- CsB(OH)4·2H2O (space group P21212, #18), no spin: r2SCAN atomic volume 10 Å^3/atom
- K3PdAs (space group Cmcm, #63): r²SCAN+rVV10 atomic volume 33 Å^3/atom
- hexagonal perovskite BaVS3: r2SCAN atomic volume 22 Å^3/atom [experiment: volume 22.06 Å³/atom (diffraction)]
- CsZrBrCl6 (space group C2/m, #12): r²SCAN+rVV10 atomic volume 31 Å^3/atom
- NaRh3B2 (space group P6/mmm, #191): r2SCAN atomic volume 13 Å^3/atom
- KBa2SbS4 (space group Cm, #8): r²SCAN+rVV10 atomic volume 31 Å^3/atom
- ErSc3O6 (space group Ibca): PBEsol atomic volume 12 Å^3/atom
- C40 VSi2 (space group P6222): r2SCAN atomic volume 12 Å^3/atom [experiment: volume 12.82 Å³/atom (diffraction)]
- YbNiZnSi2 (space group I-4m2, #119): r2SCAN atomic volume 16 Å^3/atom
- ScOF (space group C2/m, #12): HSE06 atomic volume 14 Å^3/atom [experiment: ScOF (P21/c): volume 11.46 Å³/atom (diffraction)]
- ZnCoO2 (space group R-3m, #166): r²SCAN+U atomic volume 10 Å^3/atom
- TbPd2Bi (space group Fm-3m, #225): r2SCAN atomic volume 21 Å^3/atom
- KMgP (space group P4/nmm, #129): r²SCAN+rVV10 atomic volume 24 Å^3/atom
- ZrTe (space group P-6m2): r²SCAN+rVV10 atomic volume 24 Å^3/atom [experiment: volume 23.68 Å³/atom (diffraction)]
- LiYSe2 (space group P3m1, #156): r²SCAN+rVV10 atomic volume 25 Å^3/atom
- SrHg3Ge (space group P4/nmm): r2SCAN atomic volume 26 Å^3/atom
- Cs2BaO2 (space group P-3m1, #164): r²SCAN+rVV10 atomic volume 27 Å^3/atom
- B2 LiAl: r2SCAN atomic volume 15 Å^3/atom
- ScB2 (space group I41/amd, #141): r2SCAN atomic volume 10 Å^3/atom [experiment: ScB2 (P6/mmm): volume 10.08 Å³/atom (diffraction)]
- Zr3Cu4Ge2 (space group P-62m, #189): r2SCAN atomic volume 16 Å^3/atom
- NaPdN (space group P4/mmm): r²SCAN+rVV10 atomic volume 16 Å^3/atom
- Na2BeSnS4 (space group I-42m, #121): r2SCAN atomic volume 20 Å^3/atom
- RaBaS2 (space group R-3m, #166): r2SCAN atomic volume 35 Å^3/atom
- Na2CdZnP2 (space group P21/m, #11): HSE06 atomic volume 19 Å^3/atom
- BiSbSe3 (space group Pmn21, #31): r²SCAN+D4 atomic volume 30 Å^3/atom
- NiTe2 (space group C2/c): r²SCAN+rVV10 atomic volume 29 Å^3/atom [experiment: NiTe2 (P-3m1): volume 22.94 Å³/atom (diffraction)]
- CaRhSi3 (space group I4mm, #107): r2SCAN atomic volume 17 Å^3/atom
- KCl: r²SCAN+rVV10 atomic volume 30 Å^3/atom [experiment: volume 31.15 Å³/atom (diffraction)]
- CsLuCdSe3 (space group Cmcm, #63): r2SCAN atomic volume 31 Å^3/atom
- Hg3HfCl6 (space group P-1, #2): HSE06+D3 atomic volume 26 Å^3/atom
- Ga4GeSiS4 (space group R3m, #160): r²SCAN+rVV10 atomic volume 22 Å^3/atom
- Mg2CdAsN (space group P4/mmm, #123): r2SCAN atomic volume 16 Å^3/atom